| Formula | Theory | Remark | Result | measured |
|---|---|---|---|---|
| cubic sodium tungsten bronze (NaWO3) | DFT (PBEsol) | - | average volume per atom 11.6 Å^3/atom | volume = 11.41 Å³/atom (diffraction) |
| 3R-NbSe2 | r2SCAN+rVV10 | the magnetic order is undecided | net magnetization 0.30 μ_B/atom | - |